Calculated properties

According to rev-vdW-DF2, AsO$_4$P [Pnma, #62] (-3% biaxial strain in the (100) plane, other dimensions held) has a m$_e$* of 1.13 m_0.

According to RPBE, Ba2ZrSnO6 [P4/mmm] has a V/N of 15.4 Å3/atom.

At the PET-OMat-S (machine-learned potential) level, BaN$_2$ [C2/c, #15] (-3.6% uniaxial strain along [100], other dimensions held) shows an elastic strain energy of 5.512 meV per atom and a stress along the uniaxial loading direction (positive for tension) of -2.644 GPa.

According to GGA-PBE, ordered PbSnS$_{1.5}$Se$_{0.5}$ [Pm, #6] (+3% shear strain between [010] and [100]) has a calculated band gap of 0.21 eV.

According to MEAM (force field), CoFeNi$_2$ [Pmm2, #25] has a V/N of 11.2 Å3/atom.

At the GGA-PBE level, Al$_2$BiO$_6$Y [I$\bar{4}$2m, #121] shows a lowest zone-center optical phonon frequency (negative if imaginary) of -155.9 cm⁻¹.

According to PET-OMat-S (machine-learned potential), NbSi$_4$Zr [F222, #22] has a Voigt–Reuss–Hill shear modulus of 110.4 GPa and an isotropic Young's modulus in the Voigt–Reuss–Hill (VRH) scheme of 263.4 GPa.

At the r²SCAN level, CsRb2NiF6 [R-3] shows a largest on-site spin moment of 1.010 μ_B.

According to PBE+U, Mn$_2$O$_5$Sr$_2$ [Pbam, #55] (-1.5% biaxial strain in the (010) plane) (remark: not the ground state) has a largest on-site spin moment of 3.796 μ_B. Experimentally, unstrained Mn2O5Sr2 (Pbam) has an ordered moment of 3.44 μB (for Mn, 20 K, neutron powder diffraction).

According to GGA-PBEsol, LaO$_8$Ta$_2$Y [P2, #3] has a directionally averaged hole effective mass (harmonic mean) of 2.086 m_0.

At the PET-OMat-S (machine-learned potential) level, Ti3Cu [Pm-3n] shows a K$_0$ of 115 GPa.

At the HSE06 level, a nanosheet of Ga$_2$SeTe$_2$ (remark: doubtful: this k-mesh is coarse for a metal) shows a work function φ of 5.20 eV.

At the GGA-PBEsol level, AlAs$_2$Ga$_5$P$_4$ [Cm, #8] shows a V/N of 21.0 Å3/atom.

At the AM05 level, CrHfN$_3$Zr [I4mm, #107] shows a D(E) averaged from about 0.2 eV below to about 0.2 eV above E$_F$ of 0.338 states/eV per atom, a spin polarization ratio near the Fermi energy of 3.70 % and a largest on-site spin moment of 2.685 μ_B.

At the GGA-PBEsol level, 3C-CSi [F$\bar{4}$3m, #216] shows a ΔE relative to R3m of 1.12 meV per atom.

At the GGA-PBEsol level, LiGaS2 [Amm2] shows a V/N of 18.7 Å3/atom. In experiments on LiGaS2 (Pna21), the volume is 19.90 Å³/atom (diffraction).

According to GGA-PBEsol, BiLiS$_3$ [R$\bar{3}$c, #167] (remark: doubtful: it relaxed to a cell whose proportions differ from the given one's by over 8%) has a D(E) averaged from about 0.2 eV below to about 0.2 eV above E$_F$ of 0.648 states/eV per atom.

At the PET-MAD-S 1.6 (machine-learned potential) level, N$_5$Nb$_4$Ti [Immm, #71] shows an E$_{form}$ of -1.33 eV per atom.

According to TPSS, breithauptite (NiSb) [P6$_3$/mmc, #194] has a D(E) averaged from about 0.2 eV below to about 0.2 eV above E$_F$ of 0.547 states/eV per atom and a ⟨v$_F$⟩ of 6.448 10⁵ m/s.

According to GGA-PBE, delafossite CuO$_2$Pr (+2% uniaxial strain along [1-100]) has a spin polarization ratio near the Fermi energy of 100 %, a largest on-site spin moment of 1.904 μ_B and a stress along the uniaxial loading direction (positive for tension) of 1.987 GPa.

At the GGA-PBEsol level, ordered Sn$_{0.25}$Si$_{0.75}$O$_2$ [C2, #5] shows a V/N of 15.6 Å3/atom.

According to EAM (force field), Ti3Al [P63/mmc] (remark: without LO-TO splitting) has an ω$_{max}$(Γ) of 370 cm⁻¹.

According to PET-OMat-S (machine-learned potential), TaNbV2N4 [Pm] (+0.75% uniaxial strain along [100]) has an elastic strain energy of 0.820 meV per atom and a stress along the uniaxial loading direction (positive for tension) of 3.713 GPa.

According to LDA, As$_2$SeTe$_2$ [R3m, #160] (remark: doubtful: it includes the strain energy of another functional's geometry) has an E$_{form}$ of -0.04 eV per atom.